Relaxed structures from a DFT study of interstitial Mn in BP (F-43m)

They can include metastable forms and reference structures, such as a clean host or a free molecule. Learned potentials proposed many of the starting structures, and made any amorphous part.

A periodic cell (B27MnP27, charge +3, net moment 2 μB), relaxed in r2SCAN with forces of up to 0.22 eV/Å left:
55
Lattice="-6.8043 0 6.8043 0 6.8043 6.8043 -6.8043 6.8043 0" pbc="T T T"
B -2.252 2.251 0.003
B -4.552 4.549 0.003
B -6.804 6.802 0.011
B -2.255 0.01 2.248
B -0.012 2.25 2.248
B -6.792 4.551 2.249
B -4.55 6.791 2.248
B -4.534 2.27 2.272
B -2.27 4.531 2.272
P -3.402 3.4 3.401
P -5.664 5.663 3.409
P -7.944 7.942 3.409
B -2.273 2.271 4.537
B -4.531 4.529 4.537
B -6.804 6.803 4.515
B -4.554 0.01 4.56
B -6.793 2.248 4.562
B -9.01 4.596 4.552
B -0.011 4.553 4.562
B -2.25 6.791 4.56
B -4.598 9.009 4.551
P -5.664 3.404 5.671
P -7.908 5.697 5.707
P -3.406 5.662 5.669
P -10.202 7.943 5.669
P -5.7 7.909 5.707
P -7.944 10.201 5.67
B -4.555 2.246 6.796
B -6.799 4.518 6.806
B -2.249 4.554 6.795
B -9.088 6.807 6.805
B -4.521 6.798 6.805
B -6.809 9.087 6.806
P -10.206 10.205 7.84
P -7.941 3.407 7.942
P -10.2 5.662 7.941
P -5.685 5.687 7.936
P -12.478 7.932 7.935
P -7.923 7.918 7.935
P -3.409 7.942 7.942
P -5.668 10.198 7.942
P -7.935 12.477 7.936
B -4.555 4.551 9.013
B -9.054 9.053 9.013
B -6.805 6.802 9.094
P -7.942 5.663 10.206
P -10.217 7.843 10.227
P -5.666 7.942 10.206
P -12.566 10.195 10.227
Mn -10.206 10.204 10.224
P -7.847 10.215 10.228
P -10.195 12.565 10.227
P -7.93 7.928 12.485
P -12.482 12.481 12.484
P -10.206 10.205 12.554

A periodic cell (B27MnP27, charge +3, net moment 4 μB), relaxed in r2SCAN:
55
Lattice="-6.8043 0 6.8043 0 6.8043 6.8043 -6.8043 6.8043 0" pbc="T T T"
B -0.029 2.238 2.235
B -4.564 6.774 2.235
B -2.28 4.521 2.258
P -3.413 3.389 3.388
P -5.678 5.654 3.395
P -7.952 7.929 3.395
B -2.282 2.258 4.516
B -4.544 4.52 4.517
B -0.026 4.542 4.539
B -6.815 6.792 4.503
B -2.26 6.776 4.54
B -9.021 4.583 4.569
B -4.609 9.001 4.568
P -5.677 3.393 5.652
P -7.92 5.686 5.692
P -3.418 5.652 5.652
P -10.212 7.93 5.653
P -5.71 7.898 5.692
P -7.953 10.189 5.652
B -4.565 2.238 6.77
B -6.814 4.508 6.787
B -2.262 4.54 6.77
B -9.098 6.792 6.787
B -4.532 6.791 6.786
B -0.011 6.791 6.796
B -2.261 9.042 6.811
B -6.816 9.075 6.786
B -4.565 11.346 6.811
P -10.218 10.193 7.816
P -7.949 3.395 7.934
P -10.211 5.657 7.935
P -5.703 5.68 7.906
P -12.488 7.923 7.924
P -7.927 7.904 7.906
P -3.419 7.927 7.935
P -5.681 10.187 7.934
P -7.947 12.464 7.923
B -4.586 4.56 8.986
B -2.262 6.809 9.039
B -9.044 9.024 8.986
B -6.797 11.345 9.039
B -6.815 6.791 9.064
B -4.546 9.061 9.062
P -7.951 5.655 10.19
P -10.222 7.82 10.201
P -5.68 7.928 10.191
P -12.59 10.189 10.199
Mn -10.216 10.195 10.236
P -7.844 10.198 10.2
P -10.213 12.568 10.202
B -4.567 6.807 11.344
B -6.8 9.041 11.344
P -7.945 7.921 12.47
P -12.489 12.466 12.47
P -10.217 10.194 12.589

A periodic cell (B27MnP27, charge +1), relaxed in r2SCAN with forces of up to 0.13 eV/Å left:
55
Lattice="-6.8043 0 6.8043 0 6.8043 6.8043 -6.8043 6.8043 0" pbc="T T T"
B -0.027 2.247 2.262
B -2.293 4.529 2.279
B -4.576 6.792 2.26
P -3.425 3.397 3.404
P -5.694 5.666 3.404
P -7.958 7.932 3.405
B -2.291 2.265 4.543
B -4.557 4.53 4.543
B -6.827 6.797 4.54
B -0.028 4.546 4.554
B -9.052 4.576 4.583
B -2.278 6.793 4.554
B -4.604 9.024 4.588
P -5.692 3.397 5.669
P -7.941 5.679 5.691
P -3.426 5.666 5.669
P -10.226 7.933 5.669
P -5.713 7.913 5.691
P -7.959 10.201 5.669
B -4.573 2.247 6.803
B -6.826 4.518 6.813
B -2.274 4.547 6.801
B -9.104 6.799 6.812
B -4.549 6.797 6.813
B -0.022 6.8 6.812
B -6.826 9.078 6.812
B -2.275 9.053 6.817
B -4.574 11.352 6.819
P -7.961 3.396 7.942
P -10.228 5.666 7.941
P -5.702 5.671 7.928
P -12.5 7.931 7.933
P -7.95 7.926 7.928
P -3.425 7.934 7.939
P -10.228 10.202 7.863
P -5.693 10.202 7.94
P -7.957 12.473 7.931
B -4.583 4.567 9.027
B -9.061 9.028 9.034
B -6.826 6.799 9.09
B -2.271 6.809 9.061
B -4.556 9.07 9.082
B -6.82 11.353 9.063
P -7.961 5.665 10.206
P -10.236 7.866 10.207
P -5.693 7.934 10.205
P -12.562 10.193 10.215
Mn -10.228 10.204 10.192
P -7.893 10.208 10.207
P -10.216 12.543 10.21
B -4.572 6.808 11.358
B -6.821 9.054 11.359
P -7.957 7.929 12.476
P -10.234 10.2 12.549
P -12.5 12.475 12.476

A periodic cell (B27MnP27, charge +1, net moment 2 μB), relaxed in r2SCAN with forces of up to 0.16 eV/Å left:
55
Lattice="-6.8043 0 6.8043 0 6.8043 6.8043 -6.8043 6.8043 0" pbc="T T T"
B -0.026 2.246 2.256
B -2.291 4.53 2.275
B -4.575 6.79 2.256
P -3.424 3.397 3.4
P -5.696 5.667 3.404
P -7.956 7.932 3.405
B -2.291 2.264 4.537
B -4.558 4.53 4.538
B -0.024 4.542 4.55
B -6.827 6.799 4.542
B -2.278 6.793 4.546
B -9.027 4.604 4.586
B -4.626 8.994 4.587
P -5.694 3.398 5.665
P -7.936 5.687 5.717
P -3.425 5.665 5.663
P -10.228 7.933 5.664
P -5.717 7.91 5.717
P -7.958 10.2 5.664
B -4.573 2.249 6.786
B -6.816 4.521 6.82
B -2.274 4.546 6.785
B -9.107 6.807 6.818
B -4.546 6.791 6.817
B -0.022 6.8 6.804
B -6.836 9.078 6.819
B -2.284 9.064 6.813
B -4.565 11.338 6.812
P -10.227 10.202 7.831
P -7.958 3.398 7.942
P -10.228 5.664 7.941
P -5.692 5.668 7.946
P -12.498 7.93 7.927
P -7.96 7.93 7.945
P -3.426 7.934 7.941
P -5.694 10.2 7.942
P -7.959 12.473 7.927
B -4.558 4.54 9.017
B -9.091 9.062 9.018
B -6.827 6.799 9.084
B -2.272 6.809 9.06
B -4.558 9.069 9.08
B -6.822 11.353 9.061
P -7.959 5.662 10.204
P -10.261 7.861 10.229
P -5.693 7.935 10.204
P -12.565 10.168 10.235
Mn -10.23 10.203 10.222
P -7.892 10.233 10.232
P -10.195 12.544 10.229
B -4.57 6.806 11.351
B -6.823 9.057 11.354
P -7.963 7.934 12.474
P -10.229 10.201 12.528
P -12.494 12.47 12.475

A periodic cell (B27MnP27, charge +1, net moment 4 μB), relaxed in r2SCAN with forces of up to 0.19 eV/Å left:
55
Lattice="-6.8043 0 6.8043 0 6.8043 6.8043 -6.8043 6.8043 0" pbc="T T T"
B -0.035 2.255 2.261
B -2.291 4.53 2.276
B -4.567 6.787 2.26
P -3.424 3.397 3.399
P -5.691 5.664 3.402
P -7.962 7.935 3.401
B -2.292 2.265 4.54
B -4.556 4.529 4.54
B -6.826 6.8 4.532
B -6.815 2.256 4.559
B -0.033 4.539 4.558
B -9.026 4.597 4.584
B -2.281 6.789 4.557
B -4.626 9.001 4.584
P -5.689 3.4 5.669
P -7.937 5.69 5.697
P -3.426 5.662 5.668
P -10.227 7.937 5.668
P -5.716 7.909 5.697
P -7.963 10.199 5.669
B -4.571 2.252 6.794
B -6.821 4.526 6.815
B -2.277 4.543 6.794
B -9.101 6.804 6.814
B -4.551 6.795 6.815
B -0.022 6.799 6.812
B -6.832 9.072 6.815
B -2.281 9.062 6.816
B -4.567 11.341 6.816
P -10.228 10.202 7.843
P -7.963 3.401 7.937
P -10.225 5.66 7.937
P -5.703 5.68 7.932
P -12.498 7.933 7.935
P -7.949 7.919 7.932
P -3.427 7.938 7.937
P -5.69 10.198 7.937
P -7.958 12.47 7.935
B -4.583 4.551 9.021
B -9.07 9.048 9.021
B -6.826 6.799 9.087
B -2.281 6.811 9.064
B -4.558 9.068 9.08
B -6.813 11.344 9.065
P -7.961 5.663 10.206
P -10.238 7.852 10.216
P -5.691 7.936 10.207
P -12.578 10.193 10.216
Mn -10.229 10.202 10.241
P -7.879 10.21 10.216
P -10.218 12.551 10.216
B -4.568 6.809 11.362
P -7.959 7.934 12.475
P -10.228 10.201 12.536
P -12.497 12.469 12.475

A periodic cell (B27MnP27, charge -1, net moment 2 μB), relaxed in r2SCAN with forces of up to 0.12 eV/Å left:
55
Lattice="-6.8043 0 6.8043 0 6.8043 6.8043 -6.8043 6.8043 0" pbc="T T T"
B -2.264 2.264 0.012
B -4.539 4.537 0.011
B -6.804 6.802 0.005
B -4.535 2.267 2.275
B -6.802 4.541 2.27
B -2.268 4.534 2.275
B -9.064 6.808 2.269
B -4.545 6.798 2.27
B -6.806 9.064 2.271
P -3.402 3.401 3.403
P -5.675 5.672 3.399
P -7.933 7.933 3.399
B -6.802 2.266 4.546
B -4.537 4.536 4.544
B -11.342 6.807 4.547
B -6.805 6.802 4.545
B -2.266 6.798 4.547
B -9.071 9.069 4.544
B -6.807 11.34 4.547
B -9.028 4.581 4.603
B -4.576 9.025 4.608
P -5.673 3.399 5.671
P -7.93 5.676 5.675
P -3.401 5.67 5.672
P -10.207 7.935 5.671
P -5.68 7.929 5.675
P -7.936 10.206 5.672
B -6.805 4.536 6.812
B -9.07 6.802 6.811
B -4.539 6.802 6.811
B -11.346 9.066 6.805
B -6.804 9.069 6.812
B -9.068 11.343 6.806
P -7.934 3.398 7.935
P -10.208 5.671 7.934
P -5.674 5.671 7.929
P -12.474 7.937 7.935
P -7.935 7.934 7.929
P -3.4 7.934 7.933
P -10.207 10.204 7.884
P -5.673 10.207 7.934
P -7.939 12.472 7.934
B -4.578 4.58 9.041
B -9.036 9.021 9.039
B -6.804 6.803 9.076
P -7.936 5.67 10.208
P -10.211 7.885 10.197
P -5.672 7.935 10.208
P -12.521 10.202 10.197
Mn -10.205 10.206 10.194
P -7.891 10.209 10.198
P -10.201 12.525 10.197
P -7.942 7.941 12.47
P -10.207 10.203 12.526
P -12.47 12.468 12.469

A periodic cell (B27MnP27, charge -3), relaxed in r2SCAN with forces of up to 0.21 eV/Å left:
55
Lattice="-6.8043 0 6.8043 0 6.8043 6.8043 -6.8043 6.8043 0" pbc="T T T"
B -2.276 2.275 0.002
B -4.527 4.524 0.003
B -6.804 6.801 0.012
B -2.264 4.538 2.274
B -9.08 6.8 2.28
B -4.53 6.804 2.281
B -6.798 9.079 2.281
P -3.401 3.401 3.4
P -5.679 5.675 3.407
P -7.931 7.931 3.405
B -6.81 2.271 4.542
B -4.538 4.537 4.547
B -11.336 6.797 4.542
B -2.27 6.806 4.541
B -9.071 9.067 4.547
B -6.796 11.331 4.543
B -9.021 4.589 4.635
B -6.805 6.804 4.554
B -4.575 9.006 4.633
P -5.674 3.404 5.678
P -7.94 5.667 5.655
P -3.406 5.673 5.675
P -10.203 7.931 5.676
P -5.67 7.942 5.653
P -7.935 10.201 5.678
B -6.809 4.554 6.807
B -9.052 6.798 6.805
B -4.557 6.809 6.803
B -11.335 9.074 6.819
B -6.8 9.054 6.808
B -9.078 11.334 6.82
P -7.929 3.408 7.923
P -10.198 5.675 7.923
P -5.672 5.667 7.917
P -12.468 7.942 7.944
P -7.937 7.939 7.921
P -3.41 7.93 7.922
P -10.208 10.204 7.925
P -5.679 10.197 7.925
P -7.945 12.467 7.944
B -4.605 4.611 9.038
B -6.803 6.803 9.05
B -9.012 8.993 9.041
B -4.539 9.067 9.079
B -6.812 11.33 9.086
P -7.93 5.672 10.204
P -10.198 7.921 10.197
P -5.675 7.93 10.204
P -12.484 10.218 10.192
Mn -10.208 10.213 10.197
P -7.929 10.192 10.197
P -10.217 12.488 10.194
P -7.945 7.945 12.469
P -10.204 10.204 12.492
P -12.466 12.464 12.469

A periodic cell (B27MnP27, charge -2, net moment 1 μB), relaxed in r2SCAN with forces of up to 0.10 eV/Å left:
55
Lattice="-6.8043 0 6.8043 0 6.8043 6.8043 -6.8043 6.8043 0" pbc="T T T"
B -2.274 2.273 0.001
B -6.804 6.803 0.011
B -2.272 -0.001 2.272
B -0.003 2.268 2.272
B -6.801 4.533 2.272
B -2.267 4.536 2.271
B -4.532 6.802 2.272
P -3.402 3.4 3.399
P -5.673 5.675 3.4
P -7.935 7.931 3.4
B -6.8 2.263 4.55
B -4.537 4.535 4.545
B -11.342 6.804 4.547
B -6.804 6.803 4.548
B -2.266 6.801 4.548
B -9.072 9.069 4.546
B -6.808 11.342 4.55
B -9.021 4.582 4.621
B -4.587 9.023 4.621
P -5.668 3.401 5.677
P -7.935 5.672 5.66
P -3.403 5.666 5.676
P -10.206 7.938 5.676
P -5.673 7.933 5.66
P -7.94 10.203 5.677
B -6.807 4.545 6.804
B -9.062 6.801 6.805
B -4.546 6.804 6.805
B -11.337 9.074 6.818
B -6.802 9.06 6.803
B -9.076 11.336 6.818
B -4.53 11.331 6.805
P -7.936 3.406 7.922
P -10.201 5.672 7.922
P -5.673 5.67 7.922
P -12.471 7.94 7.94
P -7.935 7.935 7.922
P -3.408 7.933 7.923
P -10.206 10.205 7.923
P -5.673 10.199 7.922
P -7.942 12.469 7.94
B -4.601 4.603 9.06
B -6.804 6.802 9.058
B -9.008 9.002 9.06
B -4.537 9.069 9.075
P -7.936 5.672 10.203
P -10.196 7.899 10.199
P -5.672 7.932 10.203
P -12.517 10.212 10.204
Mn -10.206 10.205 10.194
P -7.895 10.197 10.204
P -10.217 12.51 10.199
P -7.943 7.942 12.472
P -10.206 10.204 12.494
P -12.469 12.468 12.472

A periodic cell (B27MnP27, net moment 1 μB), relaxed in r2SCAN with forces of up to 0.10 eV/Å left:
55
Lattice="-6.8043 0 6.8043 0 6.8043 6.8043 -6.8043 6.8043 0" pbc="T T T"
B -0.022 2.25 2.263
B -2.289 4.531 2.278
B -4.571 6.794 2.262
P -3.424 3.397 3.402
P -5.697 5.669 3.401
P -7.956 7.93 3.401
B -2.289 2.263 4.541
B -4.56 4.531 4.541
B -6.826 6.799 4.544
B -2.282 6.796 4.55
B -0.02 4.54 4.551
B -9.056 4.576 4.61
B -4.597 9.024 4.611
P -5.696 3.396 5.667
P -7.944 5.679 5.687
P -3.424 5.667 5.666
P -10.228 7.932 5.667
P -5.708 7.919 5.687
P -7.956 10.202 5.667
B -4.567 2.254 6.795
B -6.823 4.527 6.812
B -2.28 4.541 6.794
B -9.101 6.801 6.812
B -4.552 6.797 6.812
B -0.022 6.8 6.81
B -6.829 9.072 6.812
B -2.284 9.061 6.822
B -4.565 11.342 6.822
P -7.956 3.397 7.939
P -10.228 5.667 7.939
P -5.696 5.668 7.935
P -12.495 7.933 7.929
P -7.956 7.931 7.933
P -3.425 7.931 7.939
P -10.228 10.202 7.864
P -5.697 10.201 7.939
P -7.961 12.47 7.929
B -4.58 4.565 9.028
B -9.07 9.033 9.03
B -6.826 6.799 9.079
B -2.277 6.805 9.066
B -4.559 9.068 9.082
B -6.826 11.349 9.067
P -7.956 5.667 10.207
P -10.239 7.875 10.208
P -5.696 7.932 10.207
P -12.551 10.187 10.214
Mn -10.229 10.203 10.195
P -7.906 10.214 10.212
P -10.216 12.529 10.21
B -4.566 6.803 11.354
B -6.828 9.06 11.355
P -7.964 7.935 12.477
P -10.229 10.202 12.542
P -12.493 12.469 12.478

A periodic cell (B27MnP27, net moment 3 μB), relaxed in r2SCAN with forces of up to 0.17 eV/Å left:
55
Lattice="-6.8043 0 6.8043 0 6.8043 6.8043 -6.8043 6.8043 0" pbc="T T T"
B -0.033 2.251 2.265
B -2.292 4.53 2.274
B -4.573 6.789 2.265
P -3.424 3.397 3.401
P -5.696 5.669 3.403
P -7.956 7.93 3.403
B -2.29 2.263 4.542
B -4.558 4.531 4.542
B -0.031 4.535 4.548
B -6.827 6.799 4.548
B -2.284 6.791 4.546
B -9.017 4.608 4.581
B -4.635 8.99 4.581
P -5.693 3.398 5.671
P -7.943 5.682 5.705
P -3.424 5.666 5.669
P -10.229 7.933 5.67
P -5.71 7.916 5.704
P -7.96 10.2 5.67
B -4.569 2.254 6.8
B -6.819 4.528 6.822
B -2.279 4.541 6.799
B -9.099 6.805 6.821
B -4.554 6.793 6.821
B -0.022 6.799 6.805
B -6.833 9.07 6.822
B -2.286 9.067 6.806
B -4.562 11.336 6.806
P -7.962 3.396 7.936
P -10.23 5.663 7.935
P -5.692 5.668 7.941
P -12.5 7.931 7.932
P -7.961 7.931 7.94
P -3.423 7.936 7.936
P -10.228 10.202 7.854
P -5.691 10.203 7.936
P -7.957 12.472 7.932
B -4.582 4.552 9.038
B -9.07 9.048 9.038
B -6.826 6.799 9.082
B -2.275 6.81 9.069
B -4.557 9.069 9.078
B -6.815 11.348 9.069
P -7.961 5.664 10.206
P -10.254 7.864 10.215
P -5.692 7.935 10.206
P -12.564 10.179 10.215
Mn -10.228 10.201 10.225
P -7.892 10.224 10.214
P -10.202 12.539 10.216
B -4.564 6.807 11.35
B -6.818 9.064 11.352
P -7.962 7.936 12.466
P -10.229 10.201 12.508
P -12.495 12.467 12.466

A periodic cell (B27MnP27, charge +2, net moment 3 μB), relaxed in r2SCAN:
55
Lattice="-6.8043 0 6.8043 0 6.8043 6.8043 -6.8043 6.8043 0" pbc="T T T"
B -2.257 2.259 0.02
B -4.547 4.541 0.02
B -6.804 6.802 0.008
B -2.255 0.009 2.252
B -4.534 2.269 2.277
B -0.01 2.252 2.252
B -6.794 4.549 2.252
B -2.269 4.532 2.277
B -4.55 6.792 2.252
P -3.402 3.401 3.403
P -5.668 5.666 3.406
P -7.94 7.939 3.406
B -2.27 2.268 4.536
B -4.535 4.533 4.536
B -6.804 6.803 4.525
B -4.553 0.006 4.555
B -6.797 2.251 4.556
B -0.007 4.55 4.556
B -9.005 4.601 4.584
B -2.251 6.794 4.555
B -4.604 9.003 4.584
P -5.672 3.403 5.663
P -7.908 5.698 5.706
P -3.404 5.668 5.663
P -10.204 7.937 5.663
P -5.7 7.907 5.706
P -7.937 10.202 5.663
B -4.555 2.249 6.774
B -6.798 4.524 6.81
B -2.249 4.552 6.774
B -9.085 6.806 6.808
B -4.523 6.798 6.808
B -6.81 9.081 6.81
P -10.206 10.204 7.807
P -7.936 3.407 7.946
P -10.2 5.668 7.946
P -5.68 5.682 7.936
P -12.474 7.937 7.93
P -7.928 7.923 7.936
P -3.408 7.937 7.946
P -5.672 10.198 7.947
P -7.939 12.472 7.931
B -4.544 4.539 8.991
B -9.064 9.065 8.991
B -6.804 6.802 9.083
P -7.938 5.667 10.203
P -10.224 7.848 10.232
P -5.67 7.938 10.203
P -12.56 10.187 10.232
Mn -10.207 10.204 10.236
P -7.852 10.222 10.232
P -10.188 12.56 10.232
P -7.938 7.937 12.486
P -12.474 12.473 12.486
P -10.207 10.204 12.559

A periodic cell (B27MnP27, charge +2, net moment 5 μB), relaxed in r2SCAN:
55
Lattice="-6.8043 0 6.8043 0 6.8043 6.8043 -6.8043 6.8043 0" pbc="T T T"
B -2.25 2.248 0.026
B -4.554 4.552 0.026
B -6.804 6.803 0.011
B -2.254 0.016 2.26
B -4.534 2.269 2.276
B -0.018 2.253 2.259
B -6.787 4.548 2.259
B -2.27 4.532 2.276
B -4.55 6.785 2.259
P -3.402 3.401 3.4
P -5.667 5.665 3.403
P -7.941 7.94 3.403
B -2.27 2.269 4.538
B -4.534 4.531 4.538
B -6.804 6.802 4.525
B -4.555 0.019 4.563
B -6.784 2.248 4.562
B -9.018 4.588 4.592
B -0.02 4.553 4.562
B -2.249 6.781 4.563
B -4.59 9.018 4.592
P -5.666 3.405 5.667
P -7.914 5.692 5.69
P -3.407 5.663 5.667
P -10.201 7.942 5.667
P -5.694 7.913 5.69
P -7.943 10.2 5.667
B -4.553 2.25 6.794
B -6.806 4.523 6.807
B -2.251 4.551 6.794
B -9.082 6.801 6.807
B -4.526 6.804 6.807
B -6.802 9.082 6.807
P -10.206 10.204 7.836
P -7.94 3.404 7.941
P -10.202 5.666 7.941
P -5.697 5.695 7.906
P -12.477 7.934 7.939
P -7.911 7.91 7.906
P -3.406 7.939 7.941
P -5.668 10.201 7.941
P -7.936 12.476 7.939
B -4.591 4.589 9.016
B -9.017 9.015 9.016
B -6.804 6.802 9.083
P -7.94 5.666 10.2
P -10.198 7.829 10.205
P -5.668 7.939 10.2
P -12.579 10.213 10.204
Mn -10.206 10.205 10.225
P -7.833 10.196 10.205
P -10.215 12.58 10.205
P -7.935 7.933 12.478
P -12.478 12.476 12.478
P -10.206 10.205 12.589

A periodic cell (B64MnP64, charge +1), relaxed in r2SCAN:
129
Lattice="-9.0723 0 9.0723 0 9.0723 9.0723 -9.0723 9.0723 0" pbc="T T T"
B -0.003 0.004 0.001
B -2.267 2.267 -0.001
B -4.52 4.521 0.013
B -6.822 6.821 0.013
B -2.263 0.004 2.261
B -4.533 2.269 2.266
B -0.004 2.265 2.262
B -6.802 4.538 2.269
B -2.27 4.533 2.267
B -9.071 6.808 2.267
B -4.539 6.802 2.269
B -6.807 9.072 2.268
P -3.403 3.401 3.402
P -5.67 5.669 3.405
P -7.937 7.937 3.403
P -10.205 10.206 3.4
B -4.516 0.017 4.515
B -6.802 2.271 4.537
B -2.266 2.268 4.531
B -9.07 4.538 4.537
B -4.535 4.535 4.535
B -0.015 4.519 4.516
B -11.324 6.823 4.515
B -6.805 6.804 4.536
B -2.271 6.802 4.538
B -9.071 9.073 4.532
B -4.538 9.069 4.537
B -6.821 11.327 4.517
P -5.67 3.405 5.67
P -7.935 5.669 5.67
P -3.405 5.669 5.67
P -10.199 7.943 5.668
P -5.67 7.934 5.67
P -12.468 10.214 5.668
P -7.942 10.2 5.669
P -10.212 12.469 5.669
B -6.822 0.016 6.822
B -9.073 2.268 6.806
B -4.536 2.27 6.801
B -11.326 4.521 6.819
B -6.804 4.536 6.804
B -2.27 4.537 6.801
B -9.07 6.803 6.801
B -4.536 6.804 6.804
B -0.015 6.821 6.822
B -13.565 6.85 6.842
B -11.334 9.078 6.797
B -6.803 9.07 6.802
B -2.269 9.073 6.806
B -9.078 11.334 6.798
B -4.52 11.328 6.82
B -6.851 13.566 6.846
P -7.937 3.402 7.937
P -10.2 5.672 7.942
P -5.67 5.669 7.935
P -7.939 7.937 7.938
P -3.403 7.937 7.937
P -14.741 10.213 7.942
P -10.207 10.205 7.938
P -5.672 10.201 7.941
P -12.474 12.474 7.938
P -10.213 14.74 7.942
P -12.456 7.956 7.955
P -7.956 12.453 7.955
B -6.807 2.267 9.071
B -9.073 4.533 9.07
B -4.537 4.537 9.069
B -11.334 6.801 9.078
B -6.803 6.803 9.069
B -2.267 6.808 9.07
B -13.613 9.078 9.078
B -9.072 9.072 9.071
B -4.533 9.074 9.069
B -11.34 11.341 9.071
B -6.801 11.333 9.079
B -9.077 13.612 9.077
P -10.208 3.402 10.204
P -12.469 5.671 10.21
P -7.944 5.67 10.198
P -14.743 7.942 10.212
P -10.204 7.939 10.207
P -5.668 7.943 10.197
P -17.01 10.205 10.206
P -12.473 10.207 10.206
P -7.939 10.204 10.208
P -3.401 10.207 10.204
P -14.743 12.469 10.198
P -10.208 12.474 10.206
P -5.671 12.47 10.211
P -12.468 14.743 10.196
P -7.943 14.741 10.212
P -10.205 17.01 10.204
B -6.822 4.519 11.323
B -9.077 6.798 11.335
B -4.516 6.823 11.322
B -11.342 9.07 11.34
B -6.796 9.077 11.334
B -13.615 11.334 11.333
B -9.071 11.342 11.339
B -11.335 13.615 11.334
P -14.74 14.743 12.39
P -10.214 5.67 12.468
P -12.475 7.936 12.473
P -7.957 7.958 12.456
P -14.742 10.199 12.47
P -10.206 10.205 12.47
P -5.67 10.214 12.468
P -17.017 12.467 12.466
P -12.454 12.453 12.454
P -7.938 12.475 12.473
P -10.198 14.742 12.468
P -12.466 17.018 12.465
B -6.844 6.848 13.562
B -9.079 9.079 13.614
B -11.333 11.332 13.613
B -13.563 13.565 13.56
P -10.213 7.942 14.743
P -12.471 10.2 14.741
P -7.942 10.213 14.742
P -14.743 12.4 14.74
P -10.2 12.47 14.741
P -17.091 14.739 14.744
Mn -14.742 14.748 14.733
P -12.396 14.745 14.738
P -14.739 17.095 14.741
P -10.207 10.207 17.01
P -12.47 12.471 17.013
P -17.016 17.016 17.016
P -14.746 14.743 17.084

A periodic cell (B64MnP64, charge -1, net moment 2 μB), relaxed in r2SCAN:
129
Lattice="-9.0723 0 9.0723 0 9.0723 9.0723 -9.0723 9.0723 0" pbc="T T T"
B -4.529 4.53 0.011
B -6.811 6.812 0.01
B -4.538 2.268 2.268
B -6.804 4.537 2.267
B -4.536 6.805 2.267
P -3.401 3.401 3.401
P -5.67 5.67 3.401
P -7.94 7.939 3.4
P -10.207 10.206 3.401
B -4.529 0.012 4.53
B -6.805 2.267 4.537
B -2.269 2.269 4.538
B -9.074 4.536 4.537
B -4.536 4.536 4.535
B -0.011 4.529 4.53
B -11.331 6.812 4.53
B -6.805 6.806 4.535
B -9.073 9.073 4.538
B -6.812 11.331 4.53
P -5.67 3.402 5.669
P -7.939 5.669 5.669
P -3.402 5.67 5.669
P -10.204 7.941 5.669
P -5.67 7.938 5.669
P -12.471 10.208 5.669
P -7.942 10.204 5.669
P -10.209 12.471 5.669
B -6.81 0.011 6.812
B -9.072 2.269 6.801
B -4.537 2.269 6.804
B -11.331 4.53 6.812
B -6.805 4.537 6.804
B -2.268 4.537 6.804
B -9.073 6.804 6.804
B -4.535 6.806 6.804
B -0.009 6.811 6.812
B -11.337 9.076 6.806
B -6.804 9.073 6.804
B -9.076 11.338 6.805
B -4.53 11.331 6.812
B -13.562 6.85 6.852
B -6.849 13.563 6.851
P -7.939 3.401 7.938
P -10.205 5.668 7.942
P -5.67 5.67 7.938
P -12.465 7.946 7.947
P -7.939 7.938 7.939
P -3.4 7.939 7.939
P -14.744 10.208 7.942
P -10.206 10.206 7.938
P -5.668 10.204 7.942
P -12.474 12.474 7.939
P -7.947 12.465 7.947
P -10.208 14.743 7.942
B -11.343 2.271 9.07
B -6.801 2.27 9.072
B -9.072 4.54 9.072
B -4.537 4.538 9.073
B -11.337 6.806 9.076
B -6.804 6.804 9.073
B -13.607 9.076 9.076
B -9.073 9.073 9.073
B -4.539 9.072 9.072
B -11.34 11.341 9.073
B -6.805 11.338 9.076
B -9.075 13.608 9.076
B -11.341 15.874 9.073
P -10.206 3.401 10.206
P -12.471 5.668 10.208
P -7.942 5.668 10.205
P -14.744 7.942 10.208
P -10.207 7.936 10.207
P -5.669 7.942 10.206
P -17.011 10.207 10.206
P -12.476 10.206 10.207
P -7.938 10.206 10.206
P -3.402 10.206 10.206
P -14.744 12.471 10.205
P -10.206 12.475 10.207
P -5.668 12.47 10.208
P -12.471 14.743 10.206
P -7.941 14.744 10.208
P -10.207 17.011 10.206
B -9.07 2.272 11.343
B -11.34 4.539 11.34
B -6.811 4.53 11.33
B -9.076 6.806 11.338
B -4.531 6.811 11.33
B -15.875 9.073 11.34
B -11.34 9.073 11.341
B -6.806 9.077 11.338
B -2.272 9.07 11.344
B -13.608 11.337 11.338
B -9.073 11.34 11.342
B -11.337 13.608 11.337
B -9.074 15.875 11.34
P -14.743 14.741 12.414
P -10.207 5.667 12.471
P -12.474 7.938 12.475
P -7.947 7.946 12.466
P -14.745 10.205 12.471
P -10.207 10.206 12.477
P -5.668 10.207 12.471
P -17.008 12.477 12.476
P -12.466 12.465 12.466
P -7.938 12.474 12.475
P -10.205 14.744 12.472
P -12.478 17.007 12.477
B -11.338 6.805 13.609
B -6.852 6.851 13.563
B -13.608 9.075 13.609
B -9.075 9.076 13.608
B -11.337 11.338 13.608
B -13.563 13.562 13.564
P -10.206 7.941 14.745
P -12.471 10.206 14.745
P -7.941 10.207 14.745
P -14.742 12.414 14.742
P -10.206 12.471 14.745
P -17.072 14.741 14.742
Mn -14.743 14.745 14.741
P -12.414 14.741 14.743
P -14.742 17.072 14.742
B -11.34 9.073 15.874
P -10.206 10.207 17.01
P -12.477 12.476 17.009
P -17.008 17.008 17.008
P -14.742 14.741 17.072
B -9.07 9.071 18.142
